Sc3CoC4 (space group Immm), +4.5% biaxial strain in the (001) plane
functional: PBEsol
volume per atom: 11.5 Å^3/atom
measured: unstrained Sc3CoC4 (Immm): volume 11.11 Å³/atom (293 K, diffraction)

HfSi4CGe4 (space group R3m)
functional: AM05
volume per atom: 19.1 Å^3/atom

LaLuAl2O6 (space group R32), +1% biaxial strain in the (0001) plane
functional: PET-OMAD-S (machine-learned potential)
volume per atom: 10.7 Å^3/atom

B2AlAsSb2 (space group P3m1)
functional: PBEsol
volume per atom: 19.6 Å^3/atom

Pb2SnCrS6 (space group Amm2)
functional: MACE-MPA-0 (machine-learned potential)
volume per atom: 28.4 Å^3/atom

white tin (tin)
functional: PBEsol
volume per atom: 26.7 Å^3/atom
measured: volume 27.05 Å³/atom (diffraction)

InAl2Sb3 (space group P3m1), +1.5% uniaxial strain along [1-100]
functional: PBE
volume per atom: 32.4 Å^3/atom

Sr2HfZrO6 (space group Pmm2), at 3 GPa
functional: r2SCAN
remark: doubtful: this method may have relaxed the cell to another structure than the given one
volume per atom: 13.8 Å^3/atom

In2Ga5P7 (space group R3m), +0.75% biaxial strain in the (0001) plane
functional: PBE
volume per atom: 22.7 Å^3/atom

AgLi5AlSn (space group R3m), -2.4% uniaxial strain along [0001]
functional: PBEsol
volume per atom: 16.3 Å^3/atom

GeSi5 (space group Amm2)
functional: GFN1-xTB (tight binding)
volume per atom: 22.4 Å^3/atom

PdPtGeSi (space group Pmn21)
functional: PET-OMat-S (machine-learned potential)
volume per atom: 16.0 Å^3/atom